samarium manganese silicide (Sm3Mn4Si4) (#71)
functional: PBE
unit cell dimension a: 4.167 angstrom
b-axis length: 6.813 angstrom
unit cell dimension c: 13.80 angstrom

HgSnCO (#160)
functional: PBE
unit cell dimension a: 3.618 angstrom
unit cell dimension c: 18.20 angstrom
mass per unit volume: 8.387 g/cc
average nearest-neighbor distance ⟨dNN⟩: 2.109 angstrom
minimum distance from Hg to its nearest neighbors: 2.184 angstrom
largest Hg–ligand distance in the first coordination shell: 2.421 angstrom

cadmium zinc oxide (CdZn3O4) (#156)
functional: PBEsol
unit cell dimension a: 3.293 angstrom
unit cell dimension c: 10.89 angstrom
mass per unit volume: 6.051 g/cc
average nearest-neighbor distance ⟨dNN⟩: 1.985 angstrom
minimum distance from Cd to its nearest neighbors: 2.144 angstrom
largest Cd–ligand distance in the first coordination shell: 2.200 angstrom

GaAlAsSb (Pmm2), -0.75% uniaxial strain along [100]
functional: PBEsol
unit cell dimension a: 4.183 angstrom
b-axis length: 4.153 angstrom
unit cell dimension c: 5.917 angstrom
mass per unit volume: 4.740 g/cc
average nearest-neighbor distance ⟨dNN⟩: 2.521 angstrom
minimum distance from Sb to its nearest neighbors: 2.609 angstrom

iron bismuth oxide (Fe5BiO8) (#166)
functional: PBE+U
unit cell dimension a: 6.206 angstrom
unit cell dimension c: 15.41 angstrom

bismuth telluride (BiTe3) (#160)
functional: PBEsol
unit cell dimension a: 4.183 angstrom
unit cell dimension c: 24.93 angstrom
mass per unit volume: 7.804 g/cc
average nearest-neighbor distance ⟨dNN⟩: 3.157 angstrom

zirconium iron germanide (ZrFe6Ge6) (#191)
functional: PBE
unit cell dimension a: 5.064 angstrom
unit cell dimension c: 8.099 angstrom
mass per unit volume: 7.960 g/cc
average nearest-neighbor distance ⟨dNN⟩: 2.525 angstrom
minimum distance from Ge to its nearest neighbors: 2.491 angstrom
largest Ge–ligand distance in the first coordination shell: 2.771 angstrom
lab value: a = 5.065, c = 8.057 Å (powder X-ray diffraction)

BaSr2Sn3O9 (P4/mmm)
functional: r2SCAN
unit cell dimension a: 4.090 angstrom
unit cell dimension c: 12.27 angstrom
mass per unit volume: 6.577 g/cc
average nearest-neighbor distance ⟨dNN⟩: 2.207 angstrom
minimum distance from Sr to its nearest neighbors: 2.864 angstrom
largest Sr–ligand distance in the first coordination shell: 2.892 angstrom

Bi5AsSe3Te3 (#156)
functional: PBE+D3(BJ)
unit cell dimension a: 4.241 angstrom
unit cell dimension c: 22.87 angstrom
mass per unit volume: 8.106 g/cc
average nearest-neighbor distance ⟨dNN⟩: 2.963 angstrom
minimum distance from Se to its nearest neighbors: 2.758 angstrom
largest Se–ligand distance in the first coordination shell: 3.091 angstrom

AlBN2 (#187), P = 4 GPa
functional: PBE+D3(BJ)
unit cell dimension a: 2.854 angstrom
unit cell dimension c: 6.197 angstrom
mass per unit volume: 2.500 g/cc
average nearest-neighbor distance ⟨dNN⟩: 1.648 angstrom
minimum distance from Al to its nearest neighbors: 1.648 angstrom
largest Al–ligand distance in the first coordination shell: 1.648 angstrom

titanium niobium chromium nitride (Ti2Nb3CrN6) (#156)
functional: PBEsol
unit cell dimension a: 3.019 angstrom
unit cell dimension c: 14.81 angstrom
mass per unit volume: 7.250 g/cc
average nearest-neighbor distance ⟨dNN⟩: 2.118 angstrom

Cr2O3 (R-3c), -0.75% uniaxial strain along [0001]
functional: PBEsol
unit cell dimension a: 4.863 angstrom
unit cell dimension c: 13.63 angstrom
mass per unit volume: 5.424 g/cc
average nearest-neighbor distance ⟨dNN⟩: 1.939 angstrom
minimum distance from Cr to its nearest neighbors: 1.939 angstrom
largest Cr–ligand distance in the first coordination shell: 1.998 angstrom
lab value: unstrained Cr2O3 (corundum, R-3c): a = 4.961 Å (298 K); unstrained Cr2O3 (hexagonal, R-3c): density 5.22 g/cm³ (298 K)

CuIn2Al3O8 (Cm)
functional: PBE
unit cell dimension a: 17.10 angstrom
b-axis length: 3.269 angstrom
unit cell dimension c: 5.744 angstrom
mass per unit volume: 5.220 g/cc
average nearest-neighbor distance ⟨dNN⟩: 1.902 angstrom
interaxial angle β in the conventional cell: 95.60 degrees

barium yttrium tantalum oxide (BaY2Ta2O9) (#139), P = 4 GPa
functional: r2SCAN
unit cell dimension a: 3.932 angstrom
unit cell dimension c: 24.02 angstrom
mass per unit volume: 7.343 g/cc
average nearest-neighbor distance ⟨dNN⟩: 2.078 angstrom
Ba-site bond length averaged over the 12 nearest neighbours: 2.803 angstrom

β-SrSi2 (I41/amd), -0.75% biaxial strain in the (001) plane
functional: PBEsol
unit cell dimension a: 4.365 angstrom
unit cell dimension c: 13.79 angstrom
mass per unit volume: 3.633 g/cc
average nearest-neighbor distance ⟨dNN⟩: 2.602 angstrom
minimum distance from Si to its nearest neighbors: 2.323 angstrom
largest Si–ligand distance in the first coordination shell: 2.456 angstrom
lab value: SrSi2 (α-ThSi2 type, I41/amd): density 3.51 g/cm³ (high-pressure high-temperature synthesised form, X-ray diffraction); unstrained SrSi2 (I41/amd): a = 4.429, c = 13.842 Å (diffraction)

epsilon-Cu3Sn (Pmmn)
functional: PBEsol
unit cell dimension a: 4.264 angstrom
b-axis length: 5.444 angstrom
unit cell dimension c: 4.776 angstrom
mass per unit volume: 9.268 g/cc
average nearest-neighbor distance ⟨dNN⟩: 2.598 angstrom
minimum distance from Sn to its nearest neighbors: 2.694 angstrom
lab value: a = 4.32, b = 5.49, c = 4.74 Å (diffraction, on the paper's own axes), density 8.9 g/cm³ (orthorhombic Cu3Ti type)

scandium lead niobium oxide (ScPb2NbO6) (#38), +1% (100) biaxial strain
functional: PBE
unit cell dimension a: 8.055 angstrom
b-axis length: 5.948 angstrom
unit cell dimension c: 6.084 angstrom
mass per unit volume: 7.386 g/cc
average nearest-neighbor distance ⟨dNN⟩: 2.043 angstrom
minimum distance from Pb to its nearest neighbors: 2.399 angstrom

intermetallic Ti3V3Sn5 (#194)
functional: PBE
unit cell dimension a: 9.160 angstrom
unit cell dimension c: 5.685 angstrom

tantalum niobium arsenide (TaNbAs2) (#44), +0.5% (001) biaxial strain
functional: r2SCAN
unit cell dimension a: 3.459 angstrom
b-axis length: 3.473 angstrom
unit cell dimension c: 11.71 angstrom
mass per unit volume: 10.01 g/cc
average nearest-neighbor distance ⟨dNN⟩: 2.620 angstrom
minimum distance from Nb to its nearest neighbors: 2.621 angstrom

vanadium tin sulfide (VSnS4) (#156), -0.75% (0001) biaxial strain
functional: PBE+D3(BJ)
unit cell dimension a: 3.447 angstrom
unit cell dimension c: 11.46 angstrom
mass per unit volume: 4.196 g/cc
average nearest-neighbor distance ⟨dNN⟩: 2.464 angstrom
minimum distance from Sn to its nearest neighbors: 2.523 angstrom
largest Sn–ligand distance in the first coordination shell: 2.525 angstrom

LuFe6Ge3Si3 (#187), +2.4% [0001] uniaxial strain
functional: PBEsol
unit cell dimension a: 4.914 angstrom
unit cell dimension c: 7.992 angstrom
mass per unit volume: 8.069 g/cc
average nearest-neighbor distance ⟨dNN⟩: 2.465 angstrom
minimum distance from Lu to its nearest neighbors: 2.755 angstrom
largest Lu–ligand distance in the first coordination shell: 3.147 angstrom

Ba4HfZrTi2O12 (#38), +1% (100) biaxial strain
functional: PBE
unit cell dimension a: 8.115 angstrom
b-axis length: 8.347 angstrom
unit cell dimension c: 8.500 angstrom
mass per unit volume: 6.383 g/cc
average nearest-neighbor distance ⟨dNN⟩: 2.153 angstrom
minimum distance from Zr to its nearest neighbors: 2.092 angstrom

Ge2SiN4 (#9), +1.5% (100) biaxial strain
functional: PBEsol
unit cell dimension a: 6.673 angstrom
b-axis length: 9.590 angstrom
unit cell dimension c: 5.874 angstrom
mass per unit volume: 4.989 g/cc
average nearest-neighbor distance ⟨dNN⟩: 1.791 angstrom
minimum distance from Ge to its nearest neighbors: 1.829 angstrom

hafnium titanium oxide (HfTiO4) (#30)
functional: PBE
unit cell dimension a: 5.076 angstrom
b-axis length: 4.789 angstrom
unit cell dimension c: 5.733 angstrom
mass per unit volume: 6.919 g/cc
average nearest-neighbor distance ⟨dNN⟩: 1.926 angstrom
minimum distance from O to its nearest neighbors: 1.863 angstrom
lab value: HfTiO4 (Pbcn): density 7.21 g/cm³

intermetallic LiRh3 (#44)
functional: PBE
unit cell dimension a: 2.678 angstrom
b-axis length: 8.651 angstrom
unit cell dimension c: 4.680 angstrom
mass per unit volume: 9.667 g/cc
average nearest-neighbor distance ⟨dNN⟩: 2.602 angstrom
minimum distance from Rh to its nearest neighbors: 2.588 angstrom

platinum nickel silicide (PtNiSi) (#194), P = 10 GPa
functional: PBEsol
unit cell dimension a: 3.936 angstrom
unit cell dimension c: 5.337 angstrom
mass per unit volume: 13.07 g/cc
average nearest-neighbor distance ⟨dNN⟩: 2.393 angstrom
minimum distance from Ni to its nearest neighbors: 2.273 angstrom
largest Ni–ligand distance in the first coordination shell: 2.273 angstrom

Ga3Al3NAs5 (#6), +2.4% [001] uniaxial strain
functional: PBEsol
unit cell dimension a: 5.312 angstrom
b-axis length: 3.850 angstrom
unit cell dimension c: 12.01 angstrom
mass per unit volume: 4.590 g/cc
average nearest-neighbor distance ⟨dNN⟩: 2.278 angstrom
minimum distance from Al to its nearest neighbors: 1.928 angstrom

PbCdS2 (Cm), at 1 GPa
functional: r²SCAN+rVV10
unit cell dimension a: 11.64 angstrom
b-axis length: 3.899 angstrom
unit cell dimension c: 4.080 angstrom
mass per unit volume: 6.881 g/cc
average nearest-neighbor distance ⟨dNN⟩: 2.675 angstrom
minimum distance from Pb to its nearest neighbors: 2.830 angstrom

hafnium titanium boride (Hf3TiB4) (#65)
functional: PBEsol
unit cell dimension a: 6.678 angstrom
b-axis length: 9.455 angstrom
unit cell dimension c: 3.352 angstrom
mass per unit volume: 9.833 g/cc
average nearest-neighbor distance ⟨dNN⟩: 2.332 angstrom
minimum distance from Hf to its nearest neighbors: 2.365 angstrom

indium gallium oxide (In3GaO6) (#146)
functional: PBEsol
unit cell dimension a: 5.392 angstrom
unit cell dimension c: 14.23 angstrom
mass per unit volume: 7.093 g/cc
average nearest-neighbor distance ⟨dNN⟩: 2.050 angstrom
minimum distance from In to its nearest neighbors: 2.111 angstrom
largest In–ligand distance in the first coordination shell: 2.277 angstrom

hafnium zirconium molybdenum carbide (Hf2ZrMoC4) (#12)
functional: PBE
unit cell dimension a: 10.77 angstrom
b-axis length: 3.241 angstrom
unit cell dimension c: 5.606 angstrom
mass per unit volume: 10.21 g/cc
average nearest-neighbor distance ⟨dNN⟩: 2.264 angstrom
interaxial angle β in the conventional cell: 100.0 degrees

indium gallium selenide (In2GaSe3) (#12), -4.5% (001) biaxial strain
functional: PBE+D3(BJ)
unit cell dimension a: 10.91 angstrom
b-axis length: 3.833 angstrom
unit cell dimension c: 15.48 angstrom
mass per unit volume: 5.854 g/cc
average nearest-neighbor distance ⟨dNN⟩: 2.554 angstrom
minimum distance from In to its nearest neighbors: 2.616 angstrom